First-principles data

Formula; Space group; Case; Functional; Result; measured
Sn₂AlPd₉; P3̄m1; -; PBEsol; mean atomic volume 15 Å^3/atom; -
MnFeB2; Amm2; +4.5% biaxial strain in the (001) plane, other dimensions held; r2SCAN; net magnetic moment μ 1.2 μ_B/atom; unstrained MnFeB2 (alloy, Pnma): saturation moment per atom = 0.6816 μB (magnetometry)